First-principles data

formula; space group; system; functional; average volume per atom [A^3/atom]; expt.
W4SeTe7; P3m1; -; r2SCAN+rVV10; 25.1; -
Pb2TiO4; I4/mmm; -; PBEsol; 13.8; -
PbLaBiZrO6; R3; -; vdW-DF2; 17.4; -
BaAg2SbSi; I4mm; -; PBEsol; 23.5; -
Li6TeO6; R-3; -; B1WC; 9.5; volume 9.70 Å³/atom (diffraction)
Ag2CuPS4; Aem2; -; MACE-MPA-0 (machine-learned potential); 20.5; -
Ge4SeTe3; Cm; -2.4% biaxial strain parallel to (001); SG4; 24.1; -
Zr6MoCu; Pmmm; -; MACE-MPA-0 (machine-learned potential); 20.7; -
MoTlF6; R-3; -; PET-OMat-S (machine-learned potential); 24.3; -
Bi2InO4F; C2/m; +0.8% biaxial strain parallel to (001); PBEsol+D3(BJ); 13.9; -
TaNiPt; C2/m; at p = 1.5 GPa; PBEsol; 14.4; -
Li2SnGeSe4; I-42m; -; HSE06; 23.2; -
C3S8; P-1; at p = 1 GPa; optB88-vdW; 19.4; C3S8 (P-1) at ambient pressure: volume 20.98 Å³/atom (diffraction)
VNi2Te6; C2/m; -; r2SCAN+D3(BJ); 25.0; -
C4H9PO4S; Pc; +2% uniaxial strain parallel to [001]; r2SCAN+D3(BJ); 10.7; -
hcp Al; -; +1.6% uniaxial strain parallel to [0001]; PET-OMat-S (machine-learned potential); 16.6; unstrained Al (Fm-3m): volume 16.41 Å³/atom (diffraction)